Compound, Symmetry, Functional, Remark, Volume [Å³/atom], measured
NH4Cl, P-43m, r²SCAN+rVV10, -, 9.1, -
Pb₂V₂O₅(SeO₃)₂, No. 2, AM05, -, 14.2, "volume = 14.04 Å³/atom (293 K, diffraction)"
Ca(OH)2, P-3m1, vdW-DF-cx, -, 10.6, volume = 10.96 Å³/atom (diffraction)
CsLaP₄O₁₂, No. 4, optB86b-vdW, -, 16.4, "volume = 16.23 Å³/atom (293 K, diffraction)"
Gd5Si3, P63/mcm, r²SCAN+D3, -, 25.1, volume = 25.19 Å³/atom (diffraction)
silver molybdenum oxide Ag₆Mo₁₀O₃₃, No. 2, PBE0, it relaxed far from the starting structure, 14.4, volume = 13.71 Å³/atom (diffraction)
Ca5(BO3)3F, Cm, r²SCAN+rVV10, -, 12.4, volume = 12.59 Å³/atom (diffraction)
Fe2BP3O12, P63/m, HSE, -, 11.7, "volume = 11.49 Å³/atom (293 K, diffraction)"
Bi₂O₂Se, No. 139, r²SCANh, -, 18.4, volume = 18.49 Å³/atom (diffraction)
L12 FePd₃, -, revPBE, -, 15.0, -
ulexite (NaCaB₅O₆(OH)₆·5H₂O), -, PBE0, -, 8.6, volume = 8.61 Å³/atom (diffraction)
Ta, No. 229, rVV10, -, 18.6, volume = 18.01 Å³/atom (diffraction)
cubic CaTiO₃, -, GGA-PBEsol, -, 11.3, "CaTiO3 (Pnma): volume = 11.18 Å³/atom (298 K, diffraction)"
bismuth manganese telluride Bi₂MnTe₄, No. 166, BEEF-vdW, -, 34.1, volume = 31.69 Å³/atom (diffraction)
LaOBr, No. 129, r²SCAN0, -, 21.7, volume = 21.07 Å³/atom (diffraction)
orthorhombic BiTaO₄, -, LAK, -, 14.2, volume = 13.72 Å³/atom (diffraction)
scacchite (MnCl₂), No. 166, PBE+D3, D3 may have made this false, 22.3, -
intermetallic HoIr₂, No. 227, revPBE+D3, -, 17.3, volume = 17.60 Å³/atom (diffraction)
tetragonal BiOI, -, LAK, -, 26.7, volume = 24.16 Å³/atom (diffraction)
wolframite-type MnMoO4, P2/c, PBE+D3, D3 may have made this false, 11.1, MnMoO4 (C2/m): volume = 14.23 Å³/atom (diffraction)
BaNiF4, Cmc21, r²SCAN0, -, 14.4, "volume = 14.59 Å³/atom (296 K, diffraction)"
zinc indium sulfide Zn₃In₂S₆, No. 156, optB88-vdW, -, 22.0, volume = 22.29 Å³/atom (diffraction)
iridarsenite (IrAs₂), No. 14, HSE06+D3, -, 16.8, volume = 17.34 Å³/atom (diffraction)
potassium iron oxide KFeO₂, No. 61, r²SCAN+D4, -, 15.3, volume = 15.55 Å³/atom (diffraction)